Computed values

Crystal & Space group & System & Theory & Remark & Computed bandgap energy [eV] & measured \\
\hline
trigonal Ba3SrZn3F14 & P31m, no. 157 & - & HSE & - & 7.4 & - \\
tetragonal Sc3IrZn2 & I4/mmm, no. 139 & I4/mmm order with 56% unlike pairs & MS1 & - & 0.0 & - \\
Mg3Al3Si2TaO14 & P321 & - & evGW0@r²SCAN & - & 7.4 & - \\
monoclinic ScBiO3 & Cc, no. 9 & at 5 GPa & HSEsol & - & 3.6 & - \\
rhombohedral HgPbSeTe & R3m, no. 160 & - & HSEsol & - & 0.5 & - \\
orthorhombic Cs2PdBi2 & Cmcm, no. 63 & - & TASK & - & 1.3 & - \\
tetragonal CsAgCdS2 & I-4m2, no. 119 & - & RS-DDH & - & 2.3 & CsAgCdS2 (alloy, I4/mmm): band gap 2.42 eV (diffuse reflectance) \\
rhombohedral Ta2W3Al2 & R-3m, no. 166 & - & GGA-PBEsol & - & 0.0 & - \\
monoclinic VMoGe3As & Cm, no. 8 & - & HSE & - & 0.0 & - \\
monoclinic V2W2C3 & C2/m, no. 12 & - & AM05 & - & 0.0 & - \\
monoclinic BiAs2InSe2Te4 & Pm, no. 6 & +3% biaxial strain in the (001) plane & HSE & - & 0.5 & - \\
orthorhombic Nb3W2Mo3 & Immm, no. 71 & -1% biaxial strain in the (001) plane & HSE & - & 0.0 & - \\
Cs5KP2 & P-6m2 & - & r²SCAN & doubtful: the gap is so narrow that the bands may be crossed or inverted & 0.1 & - \\
tetragonal WNi2Si2 & I4/mmm, no. 139 & on the lattice of NbNi2Si2 & r²SCAN & - & 0.0 & - \\
rhombohedral Cu2NiSn & R3m, no. 160 & - & AM05 & - & 0.0 & - \\
tetragonal MgPd5Al2 & I4/mmm, no. 139 & - & v2-sregTM & - & 0.0 & - \\
monoclinic C14H8O2 & P21/c, no. 14 & at 1.5 GPa & r²SCAN & - & 2.2 & - \\
orthorhombic In2AlPAs2 & Imm2, no. 44 & - & HSE & - & 1.2 & - \\
triclinic AgGaCl3Br & P1, no. 1 & - & GGA-PBEsol & - & 3.0 & - \\
orthorhombic HfSiC2 & Pmm2, no. 25 & - & optB88-vdW & - & 0.0 & - \\
CrB-type ScSi & Cmcm, no. 63 & +2% biaxial strain in the (100) plane & HSE & - & 0.0 & unstrained ScSi (Cmcm): band gap 0 eV (metallic, no gap) \\
orthorhombic Al5GaP5As & Pmm2, no. 25 & +6.75% shear strain between [001] and [010] & r²SCAN & - & 1.4 & - \\
tetragonal MnPt3Ni4 & P4/mmm, no. 123 & - & HSE12s & not the ground state & 0.0 & - \\
orthorhombic IrAlO4 & Pmmm, no. 47 & Pmmm order with 50% unlike pairs & HSE & doubtful & 0.0 & - \\
β-SiC & - & - & HSE & - & 2.3 & band gap 2.2 eV (3C, 298 K) \\
CrTeBr & C2/m & - & TPSSh & - & 0.9 & - \\
orthorhombic Y4Sb3Bi & Cmmm, no. 65 & - & optB86b-vdW & - & 0.0 & - \\
Sc4ZrO & C2/c & +3% uniaxial strain along [100] & r²SCAN & - & 0.0 & - \\
monoclinic Rb2Te5 & C2/m, no. 12 & - & r²SCAN & - & 0.6 & - \\
monoclinic HfS2Br2 & C2/m, no. 12 & - & CAM-B3LYP & - & 5.5 & - \\
triclinic C10H12O8 & P-1, no. 2 & at 1 GPa & r²SCAN50 & - & 7.7 & - \\
TiWInC & P63mc & - & HSE & - & 0.0 & - \\